When Al2B6N5P3 (P3m1) (+2% uniaxial strain along [1-100], other dimensions held) is calculated with r2SCAN meta-GGA, the mean nearest-neighbour distance is 1.711 Å, the minimum first-shell distance around B is 1.551 Å and the longest B bond length in the first coordination shell is 1.967 Å.
We ran DFT (PBEsol) on Pb$_2$SiGe$_2$ (Cm) (+2% uniaxial strain along [100], other dimensions held) and found that its energy difference ΔE with respect to the unstrained lattice is 2.936 meV atom⁻¹ and its applied uniaxial stress (σ > 0 for tension) is 1.674 GPa.
When B2 PdMn (-1% biaxial strain in the (111) plane) is calculated with r2SCAN+SOC (remark: not the ground state), the magnetization M is 2.27 μ_B/atom.
We ran CHGNet 0.3.0 (machine-learned potential) on infinite-layer CuSrO$_2$ (P4/mmm) (+0.75% uniaxial strain along [001]) and found that its average volume per atom is 13.6 Å³ per atom.
When Ce$_2$GeCl$_2$ (P-3m1) (at 4 GPa) is calculated with HSE06+D3(BJ), the largest atomic spin magnetic moment is 0.977 Bohr magnetons.
We ran PET-OMAD-S (machine-learned potential) on Cs2TlAlCl6 (P4/mmm) and found that its enthalpy of formation is -1.49 eV/atom.
We ran vdW-DF on SnCaCs$_2$O$_4$ (P1) (remark: doubtful: it includes the strain energy of another functional's geometry) and found that its energy relative to the ordered P2/m structure is 0.818 meV atom⁻¹.
We ran SevenNet-l3i5 (machine-learned potential) on ordered CdSn$_{0.5}$Ge$_{0.5}$As$_2$ (I-42m) (+4.5% shear strain between [110] and [001]) and found that its energy difference ΔE with respect to the unstrained lattice is 3.879 meV atom⁻¹ and its shear stress is 0.982 GPa.
We ran DFT-LDA on CSi$_4$ (I4$_1$/amd) and found that its average volume per atom is 15.4 Å³ per atom.
We ran DFT (PBEsol) on VFe2Pt2 (C2/m) (remark: doubtful) and found that its average volume per atom is 13.1 Å³ per atom.
We ran r2SCAN meta-GGA on CaMgLa2O5 (Immm) and found that its enthalpy of formation is -3.26 eV/atom.
When GaRbTe$_2$ (Ama2) is calculated with DFT-LDA, the theoretical VBM–CBM gap is 1.24 eV.
When YbMnIn5 (P4/mmm) is calculated with LAK, the enthalpy of formation is -0.29 eV/atom.
We ran MACE-MPA-0 (machine-learned potential) on NiRuCo$_4$ (P-6m2) and found that its K$_0$ is 209 GPa.
When GaBa (P-1) is calculated with HSE06 hybrid DFT, the theoretical VBM–CBM gap is 0.00 eV.
We ran LDA (VWN) on ordered CsLaTe$_{0.5}$Se$_{1.5}$ (P3m1) and found that its theoretical direct gap E$_g$,dir is 1.932 eV.
We ran HSE06 hybrid DFT on C$_{10}$ZnMn$_2$O$_{10}$ (P-1) and found that its theoretical direct gap E$_g$,dir is 4.165 eV.
When SnTi$_4$S$_{10}$ (C2/m) is calculated with PET-OMAD-S+D3(BJ) (machine-learned potential), the enthalpy of formation is -1.27 eV/atom.
We ran DFT (PBEsol) on ZnAuY$_4$ (P4/mmm) and found that its density of electronic states g(E) within roughly 0.2 eV on either side of the Fermi level is 1.520 states/eV per atom, its arithmetic mean of the Voigt and Reuss shear moduli is 26.91 GPa, its E$_{Hill}$ is 69.55 GPa, its elastic constant C$_{11}$ is 84.76 GPa, its elastic constant C$_{12}$ is 44.13 GPa and its elastic constant C$_{13}$ is 43.20 GPa.
We ran TPSS on NiFeAs (P-62m) (remark: not the ground state; doubtful) and found that its enthalpy of formation is -0.13 eV/atom.
Experimentally, unstrained GaCo (Pm-3m) has a volume of 11.98 Å³/atom (diffraction). When B2 GaCo (+3.6% uniaxial strain along [001]) is calculated with BLYP, the average volume per atom is 12.5 Å³ per atom.
When FeRb$_2$Se$_2$O$_6$ (R-3m) is calculated with DFT (PBEsol), the arithmetic mean of the Voigt and Reuss shear moduli is 23.79 GPa, the E$_{Hill}$ is 62.45 GPa, the elastic constant C$_{11}$ is 117.9 GPa, the elastic constant C$_{12}$ is 49.34 GPa, the elastic constant C$_{13}$ is 26.90 GPa and the elastic constant C$_{33}$ is 77.18 GPa.
When Ag$_2$BaSi (R3m) (on the lattice of BaCu2Si) is calculated with r2SCAN meta-GGA, the mean nearest-neighbour distance is 2.675 Å and the average of the 6 shortest interatomic distances from the Ag site is 2.607 Å.
When Hg$_2$Mg$_5$Ba (Immm) is calculated with r2SCAN meta-GGA, the density of electronic states g(E) within roughly 0.2 eV on either side of the Fermi level is 0.495 states/eV per atom.
When Na$_2$H$_4$GaO$_4$Cl (P4/nmm) is calculated with DD-r2SCANH, the theoretical direct gap E$_g$,dir is 8.530 eV.
When GeH3F (P21/c) is calculated with rMS-RPBEl, the electron effective mass is 0.63 m0.
When epsilon-SnAg$_3$ (Pmmn) (+2% biaxial strain in the (100) plane) is calculated with HISS (remark: doubtful), the density of electronic states g(E) within roughly 0.2 eV on either side of the Fermi level is 0.235 states/eV per atom.
We ran HSE06 hybrid DFT on TaGe2 (P6222) (remark: doubtful: it includes the strain energy of another functional's geometry) and found that its enthalpy of formation is -0.27 eV/atom.
When an atomically thin sheet of titanium disulphide is calculated with GFN1-xTB (tight binding), the minimum optical phonon frequency ω$_{min}$ at the Γ point (imaginary modes negative) is 193.9 cm⁻¹.
We ran HSE06 hybrid DFT on IrRu$_3$WSi$_5$ (P4mm) and found that its average volume per atom is 12.7 Å³ per atom.
We ran MACE-MPA-0 (machine-learned potential) on Hf$_6$NO (P-3) and found that its average volume per atom is 17.3 Å³ per atom.
We ran HSE06 hybrid DFT on RhCs$_2$F$_6$ (P-3m1) and found that its enthalpy of formation is -2.37 eV/atom.